DFT results

alpha-germanium selenide (Pnma), (001) surface, Ge-terminated, with Se beneath, from the bulk band edges / r2SCAN+rVV10 / electron affinity χ: 3.73 eV; vs observed: GeSe (Pnma): electron affinity = 4.27 eV (ionisation energy less the band gap)
GaAl3P4 (P-43m), Mg on Al's site / HSE06 (remark: further charges may be stable) / trap level Et − Ev (0/-1): 0.12 eV / trap depth Ec − Et (0/-1): 2.19 eV
orthorhombic LaLuO₃ (lanthanum lutetium oxide) (Pnma), H interstitial (Hᵢ), in the growth that favours it most / r2SCAN with HSE06 band edges (remark: further charges may be stable) / formation energy in the +1 charge state with the Fermi level at the valence band maximum: -1.64 eV / formation energy in the -1 charge state with the Fermi level at the valence band maximum: 5.52 eV
chalcopyrite zinc tin arsenide (I-42d) / r2SCAN+rVV10 / calculated minimum vertical gap between the valence and conduction bands: 0.38 eV / calculated band gap including spin-orbit coupling: 0.27 eV; vs observed: band gap = 0.73 eV, band gap = 0.67 eV